Calculated properties

Within r2SCAN+rVV10, Ag (Fm-3m) is found to have a bulk modulus B0 of 114 GPa. Measurements on it find a bulk modulus of 100 GPa (fcc).

PbSn3Se2S2 (P4/mmm) was studied in r²SCAN, where its bulk modulus B0 equals 56 GPa.

Zn2Mg2STe3 (Cm) was studied in GGA-PBEsol, where its bulk modulus B0 equals 47 GPa.

magnesium metaphosphate (C2/m) was studied in DFT-LDA, where its bulk modulus B0 equals 59 GPa.

Al3Pb2SrGe3H3 (R3) was studied in GGA-PBEsol, where its bulk modulus B0 equals 52 GPa.

HgZnCd2Mg2O6 (Cm) was studied in SevenNet-0+D3(BJ) (machine-learned potential), where its bulk modulus B0 equals 105 GPa.

Within r²SCAN, Pb2TeS (P4/mmm) is found to have a bulk modulus B0 of 50 GPa.

Within r2SCAN+SOC, TaNbC2 (P4/mmm) is found to have a bulk modulus B0 of 326 GPa.

ordered In1.5Al0.5S3 (R3) was studied in PET-OMat-S+D3(BJ) (machine-learned potential), where its bulk modulus B0 equals 82 GPa.

Within GGA-PBE, the indium gallium antimonide InGa2Sb3 (Imm2) is found to have a bulk modulus B0 of 42 GPa.

TiGe2O6 (C2) was studied in MACE-MPA-0 (machine-learned potential), where its bulk modulus B0 equals 24 GPa.

Within DFT-LDA, ordered BaI1.75Cl0.25 (Pm) is found to have a bulk modulus B0 of 29 GPa.

In6AsSb5 (Cm) was studied in PET-OMat-S (machine-learned potential), where its bulk modulus B0 equals 40 GPa.

Within RPBE, ordered Sc0.75Al0.25N (Pm-3m) is found to have a bulk modulus B0 of 192 GPa.

Within MACE-MPA-0 (machine-learned potential), Mg6TeSe5 (P31m) is found to have a bulk modulus B0 of 45 GPa.

ordered Ta1.5Nb1.5W (Pmmm) was studied in PET-OMat-S (machine-learned potential), where its bulk modulus B0 equals 202 GPa.

CoCu (C2/m) was studied in MEAM (force field), where its bulk modulus B0 equals 172 GPa.

hafnon (hafnium orthosilicate) was studied in GGA-PBE, where its bulk modulus B0 equals 213 GPa.

Within GGA-PBE, magnesium germanium nitride (P3m1) is found to have a bulk modulus B0 of 129 GPa.

CdAs2 (I4122) was studied in GGA-PBEsol, where its bulk modulus B0 equals 45 GPa.

corundum-type indium(III) sulfide was studied in MACE-MPA-0 (machine-learned potential), where its bulk modulus B0 equals 77 GPa. Experiment gives In2S3 (I41/amd) a bulk modulus of 63 GPa (powder, high-pressure X-ray diffraction).

AlIn3P2Sb2 (Fmm2) was studied in PET-MAD-S 1.6 (machine-learned potential), where its bulk modulus B0 equals 55 GPa.

the magnesium cadmium zinc sulfide Mg2CdZnS4 (P3m1) was studied in GGA-PBE, where its bulk modulus B0 equals 57 GPa.

the indium gallium arsenide In5GaAs6 (Cm) was studied in GGA-PBE, where its bulk modulus B0 equals 50 GPa.